Computed values

Zn3SeTe2 (I4/mmm) by PET-OMAD-S (machine-learned potential) → polycrystalline shear modulus in the Voigt-Reuss-Hill approximation 27.86 GPa, Young's modulus (Voigt–Reuss–Hill average) 73.64 GPa, c11 100.3 GPa, c12 66.68 GPa, c13 43.31 GPa, c33 112.4 GPa
InMnCl3 (R3m) by PBEsol (remark: not the ground state) → polycrystalline shear modulus in the Voigt-Reuss-Hill approximation 15.24 GPa, Young's modulus (Voigt–Reuss–Hill average) 39.83 GPa, c11 57.17 GPa, c12 25.65 GPa, c13 23.91 GPa, c33 48.69 GPa
MgAg2 (Fd-3m, no. 227) by PET-MAD-S 1.6 (machine-learned potential) → polycrystalline shear modulus in the Voigt-Reuss-Hill approximation 23.76 GPa, Young's modulus (Voigt–Reuss–Hill average) 64.24 GPa, c11 91.91 GPa, c12 62.47 GPa, c44 32.75 GPa, νH 0.352
Pd3Ge (Pm-3m, no. 221) by PET-OMat-S (machine-learned potential) → polycrystalline shear modulus in the Voigt-Reuss-Hill approximation 57.42 GPa, Young's modulus (Voigt–Reuss–Hill average) 154.8 GPa, c11 222.1 GPa, c12 143.0 GPa, c44 73.76 GPa, νH 0.348
Ca6As2Cl3Br3 (Pmmm) by PET-OMAD-S (machine-learned potential) → polycrystalline shear modulus in the Voigt-Reuss-Hill approximation 25.22 GPa, Young's modulus (Voigt–Reuss–Hill average) 62.30 GPa, E − E(P-4m2 ordering) 2.862 meV per atom
KLaHfO4 (P4/nmm, no. 129) by MACE-MPA-0 (machine-learned potential) → polycrystalline shear modulus in the Voigt-Reuss-Hill approximation 39.11 GPa, Young's modulus (Voigt–Reuss–Hill average) 100.5 GPa, c11 154.0 GPa, c12 22.08 GPa, c13 57.94 GPa, c33 114.6 GPa
CdZnIn4O8 (F-43m, no. 216) by SevenNet-0 (machine-learned potential) → polycrystalline shear modulus in the Voigt-Reuss-Hill approximation 42.44 GPa, Young's modulus (Voigt–Reuss–Hill average) 114.9 GPa, c11 171.1 GPa, c12 110.2 GPa, c44 53.01 GPa
zinc-blende Si0.5Ge0.5 by GFN1-xTB (tight binding) → polycrystalline shear modulus in the Voigt-Reuss-Hill approximation 39.26 GPa, Young's modulus (Voigt–Reuss–Hill average) 100.5 GPa, relative total energy (Pm phase taken as zero) -0.16 meV per atom, νH 0.281, HV (empirical estimate) 5.928 GPa
TiCrB3 (Cmcm, no. 63) by SevenNet-0 (machine-learned potential) → polycrystalline shear modulus in the Voigt-Reuss-Hill approximation 90.96 GPa, Young's modulus (Voigt–Reuss–Hill average) 240.6 GPa
Sc3C2F (P-3m1) by PBEsol → polycrystalline shear modulus in the Voigt-Reuss-Hill approximation 64.98 GPa, Young's modulus (Voigt–Reuss–Hill average) 164.6 GPa, c11 275.3 GPa, c12 73.97 GPa, c13 51.04 GPa
Pt3P2Se2 (I2_13, no. 199) by MACE-MPA-0 (machine-learned potential) → polycrystalline shear modulus in the Voigt-Reuss-Hill approximation 18.09 GPa, Young's modulus (Voigt–Reuss–Hill average) 50.14 GPa, c11 92.89 GPa, c12 63.62 GPa, c44 20.84 GPa, νH 0.386
ordered GaSe0.875S0.125 (Pm, no. 6) by PET-OMAD-S+D3(BJ) (machine-learned potential) → polycrystalline shear modulus in the Voigt-Reuss-Hill approximation 23.79 GPa, Young's modulus (Voigt–Reuss–Hill average) 59.31 GPa, νH 0.247
HfNb2CN2 (C2/m) by PET-OMat-S (machine-learned potential) → polycrystalline shear modulus in the Voigt-Reuss-Hill approximation 144.7 GPa, Young's modulus (Voigt–Reuss–Hill average) 367.3 GPa, highest Γ-point phonon frequency of the simulation cell 666.8 cm⁻¹, E − E(Immm ordering) -16.48 meV per atom
zinc-blende AlN by PBEsol → polycrystalline shear modulus in the Voigt-Reuss-Hill approximation 117.3 GPa, Young's modulus (Voigt–Reuss–Hill average) 294.0 GPa, c11 282.6 GPa, c12 157.2 GPa, c44 178.1 GPa; vs observed: AlN (P63mc): shear modulus 130 GPa (polycrystal, ultrasonic); AlN (hexagonal, P63mc): Young's modulus 310 GPa
HfScB2 (Pmc2_1, no. 26) by PET-MAD-S 1.6 (machine-learned potential) → polycrystalline shear modulus in the Voigt-Reuss-Hill approximation 100.8 GPa, Young's modulus (Voigt–Reuss–Hill average) 230.9 GPa, νH 0.145, longitudinal wave velocity of the polycrystalline aggregate 5.598 km/s, polycrystalline shear wave velocity 3.606 km/s, elastic Debye temperature θD 499.6 K
ZrSSe (P3m1, no. 156) by PBE+D3(BJ) → polycrystalline shear modulus in the Voigt-Reuss-Hill approximation 25.69 GPa, Young's modulus (Voigt–Reuss–Hill average) 62.50 GPa, c11 117.2 GPa, c12 21.76 GPa, c13 10.29 GPa, c33 46.69 GPa
TiSi5N8 (I-4, no. 82) by GFN1-xTB (tight binding) → polycrystalline shear modulus in the Voigt-Reuss-Hill approximation 80.74 GPa, Young's modulus (Voigt–Reuss–Hill average) 213.5 GPa, c11 275.5 GPa, c12 167.6 GPa, c13 159.7 GPa
ordered GaSb0.25As0.75 (P-43m, no. 215) by PET-MAD-S 1.6 (machine-learned potential) → polycrystalline shear modulus in the Voigt-Reuss-Hill approximation 38.13 GPa, Young's modulus (Voigt–Reuss–Hill average) 94.19 GPa, c11 94.57 GPa, c12 41.58 GPa, c44 48.67 GPa, νH 0.235
Ga4TeSe2S (P3m1, no. 156) by PET-MAD-S 1.6+D3(BJ) (machine-learned potential) → polycrystalline shear modulus in the Voigt-Reuss-Hill approximation 21.08 GPa, Young's modulus (Voigt–Reuss–Hill average) 52.64 GPa, c11 94.19 GPa, c12 24.97 GPa, c13 11.84 GPa, c33 48.89 GPa
RbGeBr3 (Pm-3m, no. 221), 2 GPa by LDA (remark: doubtful) → polycrystalline shear modulus in the Voigt-Reuss-Hill approximation 17.92 GPa, Young's modulus (Voigt–Reuss–Hill average) 46.62 GPa, c11 88.96 GPa, c12 14.06 GPa, c44 10.39 GPa, νH 0.301
HfTiS4 (P21/m) by MACE-MPA-0 (machine-learned potential) → polycrystalline shear modulus in the Voigt-Reuss-Hill approximation 33.27 GPa, Young's modulus (Voigt–Reuss–Hill average) 86.76 GPa, νH 0.304, longitudinal wave velocity of the polycrystalline aggregate 4.796 km/s, polycrystalline shear wave velocity 2.545 km/s, elastic Debye temperature θD 316.8 K
L12 LaPb3 by PET-OMat-S (machine-learned potential) → polycrystalline shear modulus in the Voigt-Reuss-Hill approximation 17.79 GPa, Young's modulus (Voigt–Reuss–Hill average) 47.06 GPa, c11 64.54 GPa, c12 34.15 GPa, c44 19.76 GPa, νH 0.323
Co5Ni2Cu (P3m1, no. 156) by PET-OMat-S (machine-learned potential) → polycrystalline shear modulus in the Voigt-Reuss-Hill approximation 84.65 GPa, Young's modulus (Voigt–Reuss–Hill average) 218.2 GPa, c11 302.1 GPa, c12 127.4 GPa, c13 89.93 GPa, c33 331.5 GPa
Cd4SSeTe2 (R3m) by Stillinger-Weber (force field) → polycrystalline shear modulus in the Voigt-Reuss-Hill approximation 25.10 GPa, Young's modulus (Voigt–Reuss–Hill average) 64.15 GPa, c11 81.97 GPa, c12 31.09 GPa, c13 29.34 GPa, c33 90.27 GPa
Bi4SbO4I (C2/m, no. 12) by SevenNet-0 (machine-learned potential) → polycrystalline shear modulus in the Voigt-Reuss-Hill approximation 18.48 GPa, Young's modulus (Voigt–Reuss–Hill average) 46.69 GPa, νH 0.263, longitudinal wave velocity of the polycrystalline aggregate 2.567 km/s, polycrystalline shear wave velocity 1.455 km/s, elastic Debye temperature θD 172.3 K
Cu2CdZnO4 (Cm) by PET-OMat-S (machine-learned potential) → polycrystalline shear modulus in the Voigt-Reuss-Hill approximation 20.70 GPa, Young's modulus (Voigt–Reuss–Hill average) 58.38 GPa, νH 0.410, longitudinal wave velocity of the polycrystalline aggregate 4.815 km/s, polycrystalline shear wave velocity 1.880 km/s, elastic Debye temperature θD 269.3 K
Y5InN6 (C2/m, no. 12) by PET-MAD-S 1.6 (machine-learned potential) → polycrystalline shear modulus in the Voigt-Reuss-Hill approximation 102.2 GPa, Young's modulus (Voigt–Reuss–Hill average) 251.6 GPa
MgCd2ZnS4 (Cm, no. 8) by PET-OMat-S (machine-learned potential) → polycrystalline shear modulus in the Voigt-Reuss-Hill approximation 20.81 GPa, Young's modulus (Voigt–Reuss–Hill average) 55.58 GPa, νH 0.335, longitudinal wave velocity of the polycrystalline aggregate 4.668 km/s, polycrystalline shear wave velocity 2.324 km/s, elastic Debye temperature θD 269.7 K
BaCd2PAs (P4mm), on the lattice of BaCa2PAs by PET-OMat-S+D3(BJ) (machine-learned potential) → polycrystalline shear modulus in the Voigt-Reuss-Hill approximation 6.40 GPa, Young's modulus (Voigt–Reuss–Hill average) 16.81 GPa, c11 20.80 GPa, c12 6.86 GPa, c13 14.55 GPa, c33 30.95 GPa
fluorite-type CoSi2 (Fm-3m) by CHGNet 0.3.0 (machine-learned potential) → polycrystalline shear modulus in the Voigt-Reuss-Hill approximation 25.64 GPa, Young's modulus (Voigt–Reuss–Hill average) 73.07 GPa, c11 196.1 GPa, c12 145.8 GPa, c44 25.94 GPa, νH 0.425; vs observed: Young's modulus 160 GPa, C11 225 GPa (single crystal, 298 K, ultrasonic), C12 138 GPa (single crystal, 298 K, ultrasonic), C44 84 GPa (single crystal, 298 K, ultrasonic)
zinc-blende SnC (F-43m) by PBE → polycrystalline shear modulus in the Voigt-Reuss-Hill approximation 80.66 GPa, Young's modulus (Voigt–Reuss–Hill average) 195.2 GPa, c11 183.6 GPa, c12 76.59 GPa, c44 106.2 GPa
LaTe (P6_3mc, no. 186) by PET-MAD-S 1.6 (machine-learned potential) → polycrystalline shear modulus in the Voigt-Reuss-Hill approximation 7.37 GPa, Young's modulus (Voigt–Reuss–Hill average) 20.78 GPa, relative energy (rocksalt phase = 0) 584.4 meV per atom, νH 0.409, longitudinal wave velocity of the polycrystalline aggregate 3.148 km/s, polycrystalline shear wave velocity 1.236 km/s